Computed values

ZnScAlSnN4 (space group Pm); DFT-PBEsol; electron effective mass m* 0.18 mₑ
rock-salt SrO, H-on-O substitution, substitution level 1/16; DFT-r2SCAN; lattice constant a 5.175 angstrom; average distance from the impurity site to the 6 nearest atoms 2.684 angstrom; ΔV/V (per-atom volumes) 0.301 %
wolframite-type ScNbO4 (space group P2/c), K-on-Sc substitution, substitution level 1/8; DD-r2SCANH; calculated largest Eg near the Fermi energy 3.342 eV; calculated HOMO-LUMO gap 3.342 eV; net spin magnetic moment per cell 2 Bohr magnetons; maximum local spin moment 0.506 Bohr magnetons; vs lab value: undoped ScNbO4 (monoclinic wolframite-type, P2/c): band gap 4.8 eV (powder, UV-vis diffuse reflectance)
magnesium zinc telluride (MgZnTe2), (110) thin film, t ≈ 11 Å, outermost Te atoms replaced with Se; GAM; conduction band minimum below the vacuum level 3.62 eV
Pb3Zn2S2Te3 (space group Cm); BEEF-vdW; calculated band-gap energy 0.83 eV
hafnium molybdenum arsenide (HfMoAs) (space group P-62m), (10-10) facet, film 6.1 angstroms in thickness; DFT-HSE06 (remark: doubtful: it includes the strain energy of another functional's geometry); surface energy γ 2.20 J/m2
AuOCl (space group R-3), neutral vacancy on the O sublattice, supercell size: 36 atoms; DFT-HSE06; mean radial displacement of the defect's first coordination shell (positive outward) -0.103 angstrom; maximum atomic displacement in the host lattice 1.007 angstrom
Au-Pd-Sn compound Au2Pd3Sn2 (space group C2/m), Ga-on-Au substitution, substitution level 1/8; DFT-PBEsol; substitution energy -0.31 eV
niobium platinum silicide (NbPtSi) (space group Pnma), (001) facet, film 7.4 angstroms in thickness; DFT (LDA); density of states within about 0.2 eV of the Fermi energy 0.794 states/eV per atom
Nb-Rh-Cu compound NbRhCu4 (space group F-43m), Ir-on-Rh substitution, substitution level 1/4; DFT-r2SCAN; density of states within about 0.4 eV of the Fermi energy 0.358 states/eV per atom
BaAg2Zn2 (space group I4/mmm); r2SCAN+SOC; formation energy per atom -0.20 eV/atom
Ca-Ga compound Ca5Ga (space group P4/mmm), (101) facet, film 10.9 angstroms in thickness; DFT-PBEsol; E_vac − EF 2.78 eV
Sr2MgIn3Al4 (space group P-4m2), Sn substituting for Al (site 1 of 3), 1 in 16; DFT-PBEsol; substitution energy 0.01 eV
VSn3S8 (space group R-3m), neutral S-on-Sn antisite, 24-atom cell; DFT-r2SCAN; mean radial displacement of the defect's first coordination shell (positive outward) -0.037 angstrom; maximum atomic displacement in the host lattice 0.363 angstrom
Y2TeS (space group R3m), P-on-Te substitution, substitution level 1/13; OFR2 (remark: doubtful: the average over energy may be far from the value at the Fermi level itself, and can even change the other way); density of states within about 0.4 eV of the Fermi energy 0.244 states/eV per atom
Hf-Ga-Al compound HfGaAl (space group P4/nmm), (001) facet, film 14.0 angstroms in thickness; DFT-HSE06; E_vac − EF 4.09 eV
Sn3Ge3Si (space group Cm), neutral vacancy on the Sn sublattice (site 4 of 6), supercell size: 42 atoms; SG4 (remark: doubtful); density of states within about 0.4 eV of the Fermi energy 0.200 states/eV per atom
InGa3Se3S (space group R3m), Al-on-Ga substitution (next to 1 Ga and 3 S), substitution level 1/12; rVV10; calculated largest Eg near the Fermi energy 0.318 eV; calculated HOMO-LUMO gap 0.318 eV
Ga5P2As2Sb (space group C2); DFT-PBEsol; lowest zone-centre optic mode frequency (negative when imaginary) 82.35 cm^-1
Ir-Pt-Ni-Al compound IrPtNi2Al4 (space group I4mm); DFT (LDA) (remark: doubtful: it includes the strain energy of another functional's geometry); formation energy per atom -0.82 eV/atom
Ba2Ir2SnSi (space group P4mm), Ge substituting for Sn, 1 in 4; DFT-PBEsol; lattice constant a 4.225 angstrom; c-axis length 9.130 angstrom; average distance from the impurity site to the 4 nearest atoms 2.478 angstrom; ΔV/V (per-atom volumes) 2.565 %
sodium thorium fluoride (Na2ThF6) (space group P321), neutral vacancy on the Na sublattice, supercell size: 27 atoms, reference: pure elements; DFT-PBEsol; formation energy 6.51 eV
RbCd4P2As (space group R-3m), neutral vacancy on the Rb sublattice, supercell size: 32 atoms, reference: pure elements; DFT-r2SCAN; formation energy 2.32 eV
Ta-Mn-Co compound TaMnCo2 (space group Fm-3m), (110) facet, film 8.3 angstroms in thickness; DFT-PBEsol; E_vac − EF 4.64 eV